DFT results

Compound	Symmetry	Case	Method	Cell volume per atom [Å³ per atom]	observed
Al5Ni	#164	-	DFT-PBEsol	14.8	-
AlAsIn2Sb2	#156	+1% biaxial strain in the (0001) plane	r²SCAN+SOC	31.4	-
Ba3SrTa2O9	P-3m1	-	DFT (LDA)	14.9	Ba3SrTa2O9 (P63/mmc): volume = 16.34 Å³/atom (diffraction)
AgCa2InTe4	#121	-	DFT-r2SCAN	39.2	-
HfRuSi2Ti	#119	-	MACE-MPA-0 (machine-learned potential)	15.5	-
MgZn2F6	P-31m	at 8 GPa	PBEsol+D3(BJ)	10.3	-
Al2As2GaSb	#1	-	DFT-HSE06	24.9	-
MoN2Ti3	#74	-	DFT-r2SCAN	12.2	-
Al4AsSb3	Amm2	at 3 GPa	PET-OMat-S (machine-learned potential)	27.1	-
ZrNbAl	P63/mmc	-	SCAN	18.7	-
Al2BaO4	#40	-1% biaxial strain in the (001) plane	DFT-PBEsol	14.5	unstrained Al2BaO4 (P6322): volume = 14.82 Å³/atom (diffraction)
KSnP	R3m	-	DFT-HSE06	29.6	-
PtS	#131	-	DFT-r2SCAN	18.7	volume = 18.36 Å³/atom (diffraction)
Bi2PS3Sc6	#12	-	DFT-r2SCAN	20.9	-
Ba2O9Sn2SrTi	#164	-	r²SCAN+D3(BJ)-ATM	13.3	-
Ge9C	R3m	+0.8% uniaxial strain along [0001]	r²SCAN+rVV10	20.6	-
RuNO2F6	Cmmm	at 3 GPa	r²SCAN+rVV10	11.4	-
LaZnGe	Imma	-	MACE-MPA-0 (machine-learned potential)	23.8	-
InGaV2As4	Amm2	-	DFT-PBEsol	23.7	-
IrO2	P42/mnm	+1% uniaxial strain along [100]	DFT-r2SCAN	10.6	unstrained IrO2 (P42/mnm): volume = 10.68 Å³/atom (diffraction)
FrYSe2	R-3m	-	DFT-r2SCAN	33.5	-
LaNi2P2	#139	+1% biaxial strain in the (001) plane	r²SCAN+SOC	15.6	unstrained LaNi2P2 (I4/mmm): volume = 15.47 Å³/atom (diffraction)
AgCo2Zr2	#71	-	HSEsol	16.4	-
Al2Mg2Sr	#139	-	optB86b-vdW	25.3	-